{"formula": "orthorhombic Cd1 Cl1 Hg1 P1", "sg": "#25", "case": "+1.2% biaxial strain in the (010) plane", "xc": "r2SCAN+rVV10", "remark": "doubtful", "hole effective mass mh* harmonically averaged over directions [mₑ]": 0.495}
{"formula": "monoclinic Ga1 Lu3 O6", "sg": "#8", "xc": "MACE-MPA-0 (machine-learned potential)", "ΔEf [eV/atom]": -3.3}
{"formula": "MnP-type NiSi", "case": "-0.8% biaxial strain in the (001) plane", "xc": "PBEsol", "distance from Si to its farthest first-shell neighbor [angstrom]": 2.638, "strain perpendicular to the (001) plane [%]": 0.908}
{"formula": "Ge2SSe", "sg": "Pmn21", "xc": "LDA", "remark": "without LO-TO splitting", "ω_max(Γ) [cm^-1]": 285}
{"formula": "HfZrS4", "sg": "P-3m1", "case": "+3% biaxial strain in the (0001) plane", "xc": "PBE+D3(BJ)", "computed band gap [eV]": 0.9}
{"formula": "wurtzite ZnS", "case": "+1% uniaxial strain along [0001]", "xc": "PBE", "remark": "without LO-TO splitting", "ω_max(Γ) [cm^-1]": 316, "experimental value": "unstrained ZnS (F-43m): highest zone-centre phonon 278 cm⁻¹ (at 16 K, by Raman scattering)"}
{"formula": "orthorhombic Ge1 Si3 W2", "sg": "#38", "case": "-1% uniaxial strain along [100]", "xc": "MACE-MPA-0 (machine-learned potential)", "volume per atom [Å^3/atom]": 14}
{"formula": "HgZnSe2", "sg": "R3m", "case": "+2% biaxial strain in the (0001) plane", "xc": "PBEsol+D3(BJ)", "remark": "without LO-TO splitting", "ω_max(Γ) [cm^-1]": 229}